First-principles data

With r²SCAN, we obtain for monoclinic Sc₂Zr₂N₃ (#12) a volume per atom of 13.5 Å3/atom.
With r²SCAN, we obtain for hexagonal Li₂Y₃Au₃ (#193) a volume per atom of 22.2 Å3/atom.
With r²SCAN, we obtain for trigonal Mg₃AsI₃ (#164) a volume per atom of 31.0 Å3/atom.
With r²SCAN, we obtain for ZnGaON (Pmn21) a volume per atom of 12.1 Å3/atom.
Calculations on orthorhombic BaHfW₂O₆ (#38) with r²SCAN yield a volume per atom of 14.6 Å3/atom.
With vdW-DF-cx, we obtain for monoclinic ThTe₃ (#11) a volume per atom of 34.2 Å3/atom.
With r²SCAN, we obtain for monoclinic Cu₄CdZnGe₂O₈ (#3) a volume per atom of 11.7 Å3/atom.
Calculations on trigonal Bi₄InTe₇ (#164) with r2SCAN+rVV10 yield a volume per atom of 34.0 Å3/atom.
With r²SCAN, we obtain for tetragonal MnFe₄CoSb₄ (#82) a volume per atom of 18.8 Å3/atom.
With r2SCAN+rVV10, we obtain for tetragonal PbSe₂ (#140) a volume per atom of 26.8 Å3/atom.
Calculations on cubic Mg₃GeN (#221) with r²SCAN yield a volume per atom of 15.2 Å3/atom.
Calculations on L21 AgAuZn₂ with r²SCAN yield a volume per atom of 15.5 Å3/atom. In experiments on it, the volume is 15.60 Å³/atom (diffraction).
Calculations on tetragonal Ba₃Ta₄O₁₂ (#139) with r²SCAN yield a volume per atom of 13.9 Å3/atom.
Calculations on tetragonal PdTl₂ (#140) with PBEsol yield a volume per atom of 21.7 Å3/atom. Experiment gives it a volume of 21.58 Å³/atom (diffraction).
Calculations on rhombohedral Ba₂Cu₂Te (#166) with PBEsol yield a volume per atom of 30.2 Å3/atom.
Calculations on monoclinic Ba₂Be₂HfO₆ (#12) with r²SCAN yield a volume per atom of 13.4 Å3/atom.